{"formula": "CeIrSi₃", "sg": "I4mm", "xc": "r²SCAN", "max. atomic-sphere spin moment m_s [Bohr magnetons]": 0.82}
{"formula": "Ca₃PuS₄", "sg": "P4/mmm", "xc": "r²SCAN", "max. atomic-sphere spin moment m_s [Bohr magnetons]": 5.11}
{"formula": "RbLiMnBr₄", "sg": "P2₁/m", "xc": "r2SCAN+U+rVV10", "max. atomic-sphere spin moment m_s [Bohr magnetons]": 4.41}
{"formula": "CoPaO₄", "sg": "P4/nbm", "xc": "r2SCAN+U", "max. atomic-sphere spin moment m_s [Bohr magnetons]": 2.91}
{"formula": "Sc2CrRu3", "sg": "P63/mmc", "xc": "r²SCAN", "max. atomic-sphere spin moment m_s [Bohr magnetons]": 2.38, "average spin splitting within 1 eV below the valence band maximum [eV]": 0.032, "splitting between spin-up and spin-down bands averaged over the bottom 1 eV of empty states [eV]": 0.027, "maximum spin polarisation of the current [%]": 0.0, "relative energy of the lowest-lying non-altermagnetic spin structure (lowest altermagnet taken as zero) [meV per magnetic atom]": 48}
{"formula": "Sr₃ScRu₂O₉", "sg": "P-3m1", "xc": "r²SCAN", "max. atomic-sphere spin moment m_s [Bohr magnetons]": 1.29}
{"formula": "CrMnPt₆", "sg": "P4/mmm", "xc": "r²SCAN", "max. atomic-sphere spin moment m_s [Bohr magnetons]": 4.11}
{"formula": "VMoO5", "sg": "P4/n", "xc": "r2SCAN+U+rVV10", "max. atomic-sphere spin moment m_s [Bohr magnetons]": 0.67, "experiment": "ordered moment 0.41 μB (for V, 2 K, neutron powder diffraction)"}
{"formula": "NiCoSe₆", "sg": "P-1", "xc": "r²SCAN", "max. atomic-sphere spin moment m_s [Bohr magnetons]": 0.73}
{"formula": "CaV2Al4", "sg": "I4/mmm", "xc": "r²SCAN", "max. atomic-sphere spin moment m_s [Bohr magnetons]": 2.00}
{"formula": "La₂MnIr₄Ga₃", "sg": "P-4m2", "xc": "r²SCAN", "max. atomic-sphere spin moment m_s [Bohr magnetons]": 3.76}
{"formula": "V₁₂Zn₃Ge", "sg": "Pmmm", "xc": "r²SCAN", "max. atomic-sphere spin moment m_s [Bohr magnetons]": 1.23}